DFT results

With DFT-PBEsol, we obtain for TiVO4 (P-42_1m) (+1.5% biaxial strain parallel to (100)) an atomic volume of 10.2 Å³/atom. Calculations on W2Mo2S3Se5 (P3m1) (at 2 GPa) with PBE+D3(BJ) yield an atomic volume of 18.2 Å³/atom. With DFT-PBE, we obtain for Ta2VNbO10 (Amm2) an atomic volume of 16.8 Å³/atom. With DFT-PBE, we obtain for MnGe3S2Se2 (Imm2) an atomic volume of 20.8 Å³/atom. With PET-OMat-S (machine-learned potential), we obtain for Mo6C5 (C2/m) an atomic volume of 11.4 Å³/atom. Calculations on 211 MAX phase V2AlC with DFT (LDA) yield an atomic volume of 11.4 Å³/atom. Calculations on ZrSi3C2Ge2 (R3m) (at 4 GPa) with PET-OMat-S (machine-learned potential) yield an atomic volume of 14.7 Å³/atom. Calculations on ZrSe2 (P2_1/c) with PET-OMat-S+D3(BJ) (machine-learned potential) yield an atomic volume of 22.5 Å³/atom. When unstrained MgTi2O5 (Cmcm) is measured, the volume is 11.37 Å³/atom (diffraction). With rigid-ion Morse (force field), we obtain for pseudobrookite-type MgTi2O5 (+2% biaxial strain parallel to (001)) an atomic volume of 12.0 Å³/atom. Calculations on LuGaPAs (Pmm2) with PBE+D3 yield an atomic volume of 26.1 Å³/atom. In the lab, unstrained SiO2 (C2221) shows a volume of 15.08 Å³/atom (diffraction). Calculations on orthorhombic tridymite (SiO2) (C222_1) (uniaxial strain ε = -0.75% along [100]) with PET-MAD-S 1.6 (machine-learned potential) yield an atomic volume of 14.7 Å³/atom. With DFT (LDA), we obtain for CuZn7C2 (P4/mmm) an atomic volume of 12.9 Å³/atom. When LaScO3 (Pnma) at ambient pressure is measured, the volume is 13.31 Å³/atom (diffraction). Calculations on LaScO3 (P3m1) (at a pressure of 8 GPa) with DFT-r2SCAN yield an atomic volume of 13.1 Å³/atom. Calculations on ZrSnSi2O8 (Immm) (-4.5% biaxial strain parallel to (001)) with DFT-PBEsol yield an atomic volume of 9.3 Å³/atom. Experiment gives YAlO3 (P63/mmc) at ambient pressure a volume of 12.34 Å³/atom (diffraction). With DFT-PBE, we obtain for YAlO3 (R32) (at a pressure of 2 GPa) an atomic volume of 11.5 Å³/atom. Experimentally, BaCl2 (Pnma) has a volume of 29.24 Å³/atom (diffraction). Calculations on orthorhombic BaCl2 (Pnma) with PET-OMAD-S+D3(BJ) (machine-learned potential) yield an atomic volume of 27.2 Å³/atom. With DFT-PBEsol, we obtain for ordered Sr1.5Ca1.5AuHg (Amm2) (+2% biaxial strain parallel to (001)) an atomic volume of 30.9 Å³/atom. Calculations on Hf2TiNbN4 (Cmmm) with DFT-PBE yield an atomic volume of 11.0 Å³/atom. Calculations on NbMn2 Laves phase with DFT-PBE yield an atomic volume of 13.2 Å³/atom. Calculations on ordered Ba0.5Ca0.5TiO3 (Cmcm) with DFT-PBEsol yield an atomic volume of 11.9 Å³/atom. With AM05, we obtain for K2LiFeF6 (P-3m1) an atomic volume of 14.7 Å³/atom. Calculations on ordered CuGa0.5Al0.5Se2 (I-4) (uniaxial strain ε = -0.5% along [001]) with DFT-PBE yield an atomic volume of 22.5 Å³/atom. Calculations on LaScAl2O6 (P-3m1) with DFT-PBE yield an atomic volume of 12.1 Å³/atom. Calculations on ScZn2 (I4_1/amd) with DFT-PBE yield an atomic volume of 17.4 Å³/atom.